DFT results

Compound & Space group & System & Functional & Remark & Result & observed \\
\hline
BaI2O6 & C2/c & Cl substituting for O (site 3 of 3), 1 in 24 & RS-DDH & doubtful & theoretical widest gap near the Fermi level 2.759 eV & - \\
ordered In0.75Al0.25P0.5As0.5 & Cmm2, #35 & S incorporated on the As sublattice (S(As)), 1 in 8 & optB88-vdW & - & theoretical widest gap near the Fermi level 0.472 eV; theoretical gap between filled and empty levels 0.000 eV & - \\
Al3B3N5P & Cm, #8 & - & HSE06+D3 & doubtful: a reported test of magnetic order or of stability may not show what is said of it & theoretical widest gap near the Fermi level 2.766 eV; theoretical gap between filled and empty levels 2.766 eV & - \\
dicalcium stannate & Pbam, #55 & vanadium incorporated on the Ca sublattice, 1 in 8 & hybrid DFT (HSE06) & - & theoretical widest gap near the Fermi level 2.590 eV; theoretical gap between filled and empty levels 1.615 eV; net spin moment of the cell 3 μB; largest spin moment on one atom 2.421 μB & undoped Ca2SnO4 (Pbam): band gap = 5.05 eV \\
Al2B3N5 & Imm2, #44 & - & hybrid DFT (HSE06) & - & theoretical widest gap near the Fermi level 4.416 eV; theoretical gap between filled and empty levels 4.416 eV & - \\
Li7TaO6 & R3 & Se substituting for O (6-fold site), 1 in 24 & hybrid DFT (HSE06) & - & theoretical widest gap near the Fermi level 4.732 eV; theoretical gap between filled and empty levels 4.732 eV & - \\
MgCdZnSe3 & P3m1 & neutral Zn vacancy, 54-atom cell & DD-r2SCANH & - & theoretical widest gap near the Fermi level 1.905 eV; largest spin moment on one atom 0.261 μB & - \\
wurtzite ZnTe & P63mc & Sn substituting for Te, 1 in 18 & hybrid DFT (HSE06) & - & theoretical widest gap near the Fermi level 1.458 eV; theoretical gap between filled and empty levels 0.000 eV & ZnTe (P63mc): band gap = 2.3 eV (nanostructure, micro-photoluminescence of single nanowires at room temperature) \\